Q: What does GGA-PBEsol give for a neutral missing nitrogen atom (next to 4 In and 2 Sc) in ordered Sc0.5In0.5N in P4/mmm (cell size N_atoms = 32)?
A: The theoretical max. energy gap near E_F is 0.382 eV and the theoretical energy gap between occupied and unoccupied states is 0.000 eV.

Task: estimate the MEAM (force field) result for the (0001) surface of hcp Rh in P63/mmc (17.5 Å film).
Answer: surface formation energy 2.53 J/m²

Q: What does HSE06@PBE give for a neutral missing oxygen atom (next to 1 Cd, 1 Mg and 2 Sn) in Mg2CdSnO4 in Pm (cell size N_atoms = 32)?
A: The theoretical max. energy gap near E_F is 0.860 eV and the theoretical energy gap between occupied and unoccupied states is 0.860 eV.

Task: estimate the PW91 result for the (11-20) surface of Cd2SSe in R-3m (6.0 Å film).
Answer: surface formation energy 0.72 J/m²

Q: What does r²SCAN give for Ni3Sn4 in C2/m?
A: The a-axis length is 12.19 angstrom, the unit cell dimension b is 4.060 angstrom, the unit-cell edge length c is 5.208 angstrom, the mass per unit volume is 8.691 g/cm^3, the mean nearest-neighbor separation is 2.587 angstrom and the interaxial angle β in the conventional cell is 105.1 deg.
When it is measured, a = 12.214, b = 4.06, c = 5.219 Å (diffraction, on the paper's own axes) and the density is 8.65 g/cm³ (298 K).

Task: estimate the r²SCAN result for NaCdP in P63mc.
Answer: a-axis length 4.354 angstrom and unit-cell edge length c 9.225 angstrom

Task: estimate the GGA-PBE result for LiSiNO in Pca21.
Answer: a-axis length 5.235 angstrom, unit cell dimension b 6.411 angstrom and unit-cell edge length c 4.789 angstrom
Experimentally, LiSiNO (Pca21) has a = 5.199, b = 6.389, c = 4.74 Å (on the paper's own axes).

Task: estimate the r²SCAN result for ordered PdTe0.5S1.5 (001) in P21 (thickness t = 12.4 Å) (remark: doubtful: it includes the strain energy of another functional's geometry).
Answer: surface formation energy -0.17 J/m²

Task: estimate the GGA-PBEsol result for Cr3B4 (100) in Immm (thickness t = 5.8 Å) (remark: doubtful).
Answer: work function 4.77 eV
As measured, Cr3B4 (Immm) has a work function of 3.1 eV (thermionic emission).

Task: estimate the r²SCAN result for ordered Ga0.8Al0.2As in Imm2.
Answer: theoretical VBM–CBM gap 1.23 eV
Measurements on Ga0.8Al0.2As (alloy, F-43m) find a band gap of 1.76 eV (film, low temperature, -400 mV bias, photocurrent onset).

Q: What does GGA-PBE give for Y2BiNbO7 in Imma?
A: The ΔE_f is -2.78 eV per atom.

Task: estimate the PET-MAD-S 1.6 (machine-learned potential) result for Ti3CN2 in P-3m1.
Answer: K_0 252 GPa

Q: What does GGA-PBEsol give for LaScTaNbO8 in Cm?
A: The cell volume per atom is 13.3 Å³/atom.

Task: estimate the GGA-PBEsol result for germanium replacing phosphorus (site 3 of 3) in ordered GaP0.5As0.5 in C2 (1 out of 9).
Answer: theoretical max. energy gap near E_F 0.395 eV and theoretical energy gap between occupied and unoccupied states 0.000 eV
When undoped GaP0.5As0.5 (alloy, F-43m) is measured, the band gap is 2.0 eV (300 K).

Task: estimate the SevenNet-0 (machine-learned potential) result for a neutral aluminum-on-arsenic antisite (site 6 of 7) in ordered AlAs0.875Sb0.125 in Pm (relative to the pure elements, supercell of 32 atoms).
Answer: formation energy 2.29 eV

Task: estimate the GGA-PBE result for TaW3Si3Ge in Pmm2.
Answer: theoretical VBM–CBM gap 0.00 eV